Simulation summary

orthorhombic NiCoB2 in Amm2 by PBE → a-axis lattice constant 2.989 Å, lattice constant b 2.922 Å, c-axis length 7.270 Å, ρ_calc 7.283 g/cm³, nearest-neighbor distance averaged over all atoms 1.944 Å
zinc-blende GaN in F-43m, under uniaxial strain of +1.5% in the [111] direction by PBEsol → a-axis lattice constant 4.511 Å, ρ_calc 6.058 g/cm³, nearest-neighbor distance averaged over all atoms 1.950 Å, shortest Ga–X distance (X in the first shell) 1.950 Å, longest Ga–neighbour distance in the first coordination sphere 1.963 Å, average Poisson strain -0.258 % [observed: unstrained GaN (cubic, F-43m): a = 4.5 Å; unstrained GaN (zincblende, F-43m): density = 6.095 g/cm³]
Ta6AsP5 in P-62m, +2% uniaxial strain along [0001] by PBEsol → a-axis lattice constant 5.629 Å, c-axis length 6.880 Å, ρ_calc 11.57 g/cm³, nearest-neighbor distance averaged over all atoms 2.525 Å, shortest P–X distance (X in the first shell) 2.512 Å, longest P–neighbour distance in the first coordination sphere 2.549 Å
AuO2 in Fmmm, -3% biaxial strain in the (001) plane by r²SCAN+rVV10 → a-axis lattice constant 2.939 Å, lattice constant b 6.323 Å, c-axis length 9.788 Å, ρ_calc 8.360 g/cm³, nearest-neighbor distance averaged over all atoms 1.947 Å, shortest O–X distance (X in the first shell) 1.947 Å
hexagonal GaTlSeTe in P-6m2, under uniaxial strain of -0.75% in the [1-100] direction by PBE+D3(BJ) → a-axis lattice constant 4.076 Å, c-axis length 16.48 Å, ρ_calc 6.702 g/cm³, nearest-neighbor distance averaged over all atoms 2.685 Å, shortest Se–X distance (X in the first shell) 2.565 Å, longest Se–neighbour distance in the first coordination sphere 2.575 Å
monoclinic TiZrI8 in C2, -1.5% isotropic strain within the (100) plane by r²SCAN+D3(BJ) → a-axis lattice constant 13.62 Å, lattice constant b 8.151 Å, c-axis length 6.916 Å, ρ_calc 4.995 g/cm³, nearest-neighbor distance averaged over all atoms 2.713 Å, shortest I–X distance (X in the first shell) 2.573 Å
orthorhombic Re3B in Cmcm, -1% isotropic strain within the (001) plane by r2SCAN → a-axis lattice constant 2.872 Å, lattice constant b 9.258 Å, c-axis length 7.362 Å, ρ_calc 19.32 g/cm³, nearest-neighbor distance averaged over all atoms 2.215 Å, shortest B–X distance (X in the first shell) 2.202 Å [observed: Re3B (Cmcm): a = 2.89, b = 9.313, c = 7.258 Å (diffraction, on the paper's own axes); unstrained Re3B (Cmcm): density = 19.66 g/cm³ (X-ray density)]
trigonal Al2BN3 in P3m1, external pressure of 8 GPa by r2SCAN → a-axis lattice constant 2.917 Å, c-axis length 14.16 Å, ρ_calc 3.399 g/cm³, nearest-neighbor distance averaged over all atoms 1.703 Å, shortest N–X distance (X in the first shell) 1.507 Å, longest N–neighbour distance in the first coordination sphere 1.872 Å
tetragonal AgNb in P4/nmm by r2SCAN → a-axis lattice constant 3.422 Å, c-axis length 6.118 Å, ρ_calc 9.307 g/cm³, nearest-neighbor distance averaged over all atoms 2.790 Å, shortest Ag–X distance (X in the first shell) 2.811 Å, longest Ag–neighbour distance in the first coordination sphere 3.422 Å
tetragonal ZnAgLa2Sb4 in P-4m2, -1% isotropic strain within the (001) plane by r2SCAN → a-axis lattice constant 4.394 Å, c-axis length 10.95 Å, ρ_calc 7.370 g/cm³, nearest-neighbor distance averaged over all atoms 3.022 Å, shortest La–X distance (X in the first shell) 3.322 Å, longest La–neighbour distance in the first coordination sphere 3.686 Å
trigonal TiMoS4 in P-3m1, +1.5% isotropic strain within the (0001) plane by PBE+D3(BJ) → a-axis lattice constant 3.266 Å, c-axis length 23.60 Å, ρ_calc 4.143 g/cm³, nearest-neighbor distance averaged over all atoms 2.422 Å, shortest S–X distance (X in the first shell) 2.415 Å, longest S–neighbour distance in the first coordination sphere 2.426 Å
orthorhombic CuCoNb in Imma by PBEsol → a-axis lattice constant 4.678 Å, lattice constant b 4.843 Å, c-axis length 6.755 Å, ρ_calc 9.348 g/cm³, nearest-neighbor distance averaged over all atoms 2.498 Å, shortest Cu–X distance (X in the first shell) 2.339 Å
orthorhombic AlGaInP3 in Imm2, -1% isotropic strain within the (001) plane by PBE → a-axis lattice constant 3.950 Å, lattice constant b 3.956 Å, c-axis length 17.16 Å, ρ_calc 3.770 g/cm³, nearest-neighbor distance averaged over all atoms 2.413 Å, shortest Al–X distance (X in the first shell) 2.383 Å
Pt2PdNiSi4 in Pm, +2% biaxial strain in the (100) plane by PBEsol → a-axis lattice constant 5.347 Å, lattice constant b 3.594 Å, c-axis length 5.988 Å, ρ_calc 9.632 g/cm³, nearest-neighbor distance averaged over all atoms 2.384 Å, shortest Si–X distance (X in the first shell) 2.352 Å
monoclinic InScAl2N4 in P2/m, under uniaxial strain of +1.6% in the [001] direction by r2SCAN → a-axis lattice constant 5.274 Å, lattice constant b 3.046 Å, c-axis length 5.418 Å, ρ_calc 5.474 g/cm³, nearest-neighbor distance averaged over all atoms 2.124 Å, shortest Al–X distance (X in the first shell) 2.063 Å
Rh2O3(III)-type In2O3 by PBE → a-axis lattice constant 5.589 Å, lattice constant b 5.779 Å, c-axis length 16.17 Å, ρ_calc 7.063 g/cm³, nearest-neighbor distance averaged over all atoms 2.156 Å, shortest O–X distance (X in the first shell) 2.138 Å [observed: In2O3 (cubic, Ia-3): density = 7040 kg/m³, or 7.04 g/cm³]
MgHgCl4 in P-4m2, at 1 GPa by PBE+D3(BJ) → a-axis lattice constant 4.293 Å, c-axis length 7.813 Å, ρ_calc 4.228 g/cm³, nearest-neighbor distance averaged over all atoms 2.461 Å, shortest Mg–X distance (X in the first shell) 2.393 Å, longest Mg–neighbour distance in the first coordination sphere 2.393 Å
orthorhombic ReMo3S8 in Pmm2, -2% isotropic strain within the (010) plane by r²SCAN+D3(BJ) → a-axis lattice constant 3.099 Å, lattice constant b 12.41 Å, c-axis length 5.389 Å, ρ_calc 5.852 g/cm³, nearest-neighbor distance averaged over all atoms 2.382 Å, shortest Mo–X distance (X in the first shell) 2.386 Å
skippenite (Bi2Se2Te) in R-3m by PBE+D3(BJ) → a-axis lattice constant 4.228 Å, c-axis length 28.88 Å, ρ_calc 7.838 g/cm³, nearest-neighbor distance averaged over all atoms 2.946 Å, shortest Bi–X distance (X in the first shell) 2.877 Å, longest Bi–neighbour distance in the first coordination sphere 3.221 Å [observed: a = 4.183, c = 29.12 Å (skippenite), density = 7.94 g/cm³ (tetradymite structure, from X-ray cell)]
cubic AgSb3 in Pm-3m by PBE → a-axis lattice constant 4.679 Å, ρ_calc 7.670 g/cm³, nearest-neighbor distance averaged over all atoms 3.309 Å
trigonal Sn2GeTe3 in P-3m1 by PBEsol → a-axis lattice constant 4.343 Å, c-axis length 10.66 Å, ρ_calc 6.604 g/cm³, nearest-neighbor distance averaged over all atoms 3.051 Å, shortest Te–X distance (X in the first shell) 2.979 Å, longest Te–neighbour distance in the first coordination sphere 3.124 Å
trigonal AlGaBN3 in P3m1 by PBEsol → a-axis lattice constant 2.964 Å, c-axis length 7.303 Å, ρ_calc 4.470 g/cm³, nearest-neighbor distance averaged over all atoms 1.733 Å, shortest N–X distance (X in the first shell) 1.513 Å, longest N–neighbour distance in the first coordination sphere 1.933 Å
cubic TiHfLaKO6 in F-43m, external pressure of 2 GPa by r2SCAN → a-axis lattice constant 7.970 Å, ρ_calc 6.565 g/cm³, nearest-neighbor distance averaged over all atoms 2.129 Å, shortest K–X distance (X in the first shell) 2.818 Å, longest K–neighbour distance in the first coordination sphere 2.818 Å, dilatation ΔV/V -1.019 %
In2PAs in P-4m2, at 1 GPa by PBEsol → a-axis lattice constant 4.204 Å, c-axis length 5.932 Å, ρ_calc 5.314 g/cm³, nearest-neighbor distance averaged over all atoms 2.559 Å, shortest In–X distance (X in the first shell) 2.545 Å, longest In–neighbour distance in the first coordination sphere 2.601 Å